First-principles data

Calculations on YCu3Ti4O12 (Im-3) with r²SCAN yield a density of 5.42 g/cm³, an energy above competing phases of 32 meV/atom, a cohesive energy of 6.09 eV/atom and a states at Fermi level of 0.27 per eV per atom.

Calculations on MnIn17Ga18As35Se (Pm) with r²SCAN+rVV10 yield an energy above competing phases of 31 meV/atom.

With r²SCAN, we obtain for HfCu3 (P6_3/mmc) a formation energy of -0.08 eV per atom.

Calculations on RbKLi2O2 (P4/nmm) with HSE yield a calculated least direct gap of 3.81 eV.

With r²SCAN, we obtain for Fe2ZrSi (Fm-3m) a calculated least direct gap of 0.83 eV.

Calculations on Si3Se2S4 (Ibam) with r²SCAN+rVV10 yield a magnetic moment of 0.00 μB per atom.

With r²SCAN, we obtain for the (100) surface of NiCo3Sn6Te6 (P1) a surface energy of 0.57 J/m².

With r²SCAN, we obtain for a (101)-oriented surface of trinickel boride (Ni3B) (Pnma) (spin polarization neglected) a surface energy of 2.47 J/m².

With r²SCAN+rVV10, we obtain for GeNb2Te4 (P2/m) a density of 6.93 g/cm³, an energy above competing phases of 56 meV/atom, a cohesive energy of 4.44 eV/atom and a states at Fermi level of 0.24 per eV per atom.

With a fit to the RPA's screening (on r²SCAN's bands), we obtain for LiZn4AuSi4F30 (P-1) an inverse range of the screening of 1.41 Å⁻¹.

Calculations on RaSc8As4Se6 (P2/m) with r²SCAN yield a shear modulus of 40 GPa and a Young's modulus of 100 GPa.

With r²SCAN, we obtain for NiPt3Be2 (P4/mmm) a density of 15.47 g/cm³, an energy above competing phases of 131 meV/atom, a cohesive energy of 5.34 eV/atom and a states at Fermi level of 0.39 per eV per atom.

Calculations on Cd11Zn12BO23N (R3) with B3LYP yield a calculated band gap of 1.71 eV.

Calculations on neodymium dititanate (Nd2Ti2O7) (Fd-3m) with HSE (remark: 4f moments left out) yield a magnetic moment of 0.00 μB per atom.

With r²SCAN, we obtain for Nb2WO8 (Pmn2_1) an electron self-trapping energy of 0.18 eV and a depth of the self-trapped electron's level of 0.72 eV.

Calculations on Pt3SnBi2 (P6_3/mmc) with r²SCAN+rVV10 yield a formation energy of -0.36 eV per atom.

Calculations on CaPo (Fm-3m) with HSE yield a volume of 35.0 Å³ per atom.

With GGA-PBEsol, we obtain for spinel Li2MgTi3O8 a volume of 10.4 Å³ per atom.

With r²SCAN, we obtain for BaCH4 (Pnma) a volume of 12.3 Å³ per atom.

With r²SCAN+rVV10, we obtain for NaGa2AlAs2Te2 (P-4m2) a density of 4.45 g/cm³, an energy above competing phases of 69 meV/atom and a cohesive energy of 3.32 eV/atom.

Calculations on a (0001)-oriented surface of Al2SiB2 (P6_3cm) with r²SCAN (remark: may be polar) yield a surface energy of 1.46 J/m².

Calculations on Mo2Co3Si (P6_3/mmc) with r²SCAN yield a volume of 11.9 Å³ per atom.

With HSEsol, we obtain for MgSn3O7 (Cc) a formation energy of -1.93 eV per atom.

Calculations on ε-NiIn (P6/mmm) with r²SCAN yield a formation energy of -0.22 eV per atom. As measured, NiIn (P6/mmm) has a formation enthalpy of -47.35 kJ/mol, or -0.2454 eV/atom (298.15 K, experimental value quoted from Schmid).

With rev-vdW-DF2, we obtain for TiSn27O42 (R3) a magnetic moment of 0.00 μB per atom.

With HSE, we obtain for K2HfO3 (P6_3/mcm) a calculated least direct gap of 5.79 eV.

With r²SCAN, we obtain for Ti2TaNbRe2Au2 (Pmma) a formation energy of -0.46 eV per atom.

Calculations on a (001)-oriented surface of Na2Cu(SO4)2 (P-1) with r²SCAN+U+rVV10 yield an ionization energy of 6.78 eV.

Calculations on Ag4(SO4)Te (P213) with HSE yield a volume of 17.5 Å³ per atom.

With r²SCAN+rVV10, harmonic, we obtain for CuCdZnTe3 (P-3m1) a lowest optical phonon at Γ (negative if imaginary) by r2SCAN of -27 cm⁻¹, a highest phonon at Γ without the LO shift by r2SCAN of 183 cm⁻¹, a lowest phonon among the waves that double the cell (negative if imaginary) by r2SCAN of -27 cm⁻¹, a most imaginary phonon (negative, or 0 if there is none) by r2SCAN of -27 cm⁻¹ and a top of the phonon spectrum by r2SCAN of 190 cm⁻¹.

With r²SCAN, we obtain for Pt2GaGe (P2_1/c) a volume of 16.1 Å³ per atom.

With r²SCAN+rVV10, we obtain for Cs2LiAlAsP (C2/m) a volume of 27.5 Å³ per atom.